First-principles data

Task: estimate the vdW-DF-cx result for Y2ZnIn (space group Amm2).
Answer: density of states within about 0.2 eV of the Fermi level 1.047 states/eV per atom and mean Fermi velocity 2.678 10⁵ m/s

Q: What does PET-OMat-S (machine-learned potential) give for CoRu7 (space group Fm-3m, #225)?
A: The volume is 13 Å³ per atom.

Q: What does HSE06 hybrid DFT give for Pd7In (space group I4/mmm, #139) (+2% uniaxial strain along [100])?
A: The density of states within about 0.2 eV of the Fermi level is 0.756 states/eV per atom, the energy relative to the unstrained cell is 0.141 meV/atom and the uniaxial stress, positive in tension is 0.193 GPa.

Q: What does r2SCAN meta-GGA give for SbPO4 (space group Cmcm, #63) (remark: without LO-TO splitting)?
A: The highest zone-center phonon frequency is 1061 cm⁻¹.
As measured, SbPO4 (monoclinic layered, P21/m) has a highest zone-centre phonon of 1053 cm⁻¹ (powder, 300 K, Raman scattering).